HSE06 gives InTeO₃Br (P2₁/c) a calculated least direct gap of 4.23 eV, a calculated band gap with spin-orbit coupling of 4.07 eV and a calculated least direct gap with spin-orbit coupling of 4.07 eV.

r2SCAN+rVV10 predicts that InMnLaSe₃ (Pnma) has a calculated least direct gap of 1.49 eV.

HSE06 gives GdNaFr₂F₆ (Fm3̄m) a calculated least direct gap of 8.31 eV and a calculated band gap with spin-orbit coupling of 8.06 eV.

r2SCAN predicts that Eu₃B₄H₁₂O₃ (Cmc2₁) has a calculated least direct gap of 0.52 eV.

HSE06 gives C₂H₆N₆ (P2₁/c) a calculated least direct gap of 5.29 eV and a calculated band gap with spin-orbit coupling of 5.27 eV.

HSE06 gives C₁₂H₁₁ClN₂O (P2₁) a calculated least direct gap of 4.21 eV and a calculated band gap with spin-orbit coupling of 4.21 eV.

HSE06 gives C3H9AlCl2OSi (P21/c) a calculated least direct gap of 6.93 eV and a calculated band gap with spin-orbit coupling of 6.93 eV.

HSE06 predicts that Cd₂PuLaAs₂O₂ (P4mm) has a calculated least direct gap of 1.55 eV.

HSE06 predicts that GeOSe (P21/c) has a calculated least direct gap of 2.99 eV and a calculated band gap with spin-orbit coupling of 2.97 eV.

HSE06 predicts that GaS (P-6m2) has a calculated least direct gap of 2.73 eV and a calculated band gap with spin-orbit coupling of 2.39 eV. When GaS (P63/mmc) is measured, the smallest direct gap is 3.05 eV. When GaS (phase not stated) is measured, the band gap is 2.5 eV (indirect, bulk).

HSE06 gives VNa₃K₃Cl₈ (R3̄m) a calculated least direct gap of 4.23 eV.

r2SCAN gives Al₂MgCa₂Si₃O₁₂ (P1) a calculated least direct gap of 5.88 eV.

r2SCAN+rVV10 gives KSbH2Br8 (P-1) a calculated least direct gap of 1.29 eV and a calculated band gap with spin-orbit coupling of 1.23 eV.

HSE06 gives IrPtNaO₆ (P3̄1c) a calculated least direct gap of 0.42 eV.

HSE06 predicts that C26H28O4 (P-1) has a calculated least direct gap of 3.41 eV and a calculated band gap with spin-orbit coupling of 3.39 eV.

HSE06 predicts that C₅H₃ClCuNS (P2₁/c) has a calculated least direct gap of 2.27 eV and a calculated band gap with spin-orbit coupling of 2.26 eV.